DFT results

niobium selenide (NbSe<sub>2</sub>), atomically thin sheet, +0.5% equibiaxial in-plane strain by DFT-LDA (remark: without LO-TO splitting) -> highest-frequency Γ mode without LO–TO splitting 292 cm-1
columbite-type O<sub>2</sub>Sn by PET-MAD-S 1.6 (machine-learned potential) -> volume per atom 11.9 Å^3/atom; vs experiment: O2Sn (P42/mnm): volume 11.92 Å³/atom (diffraction)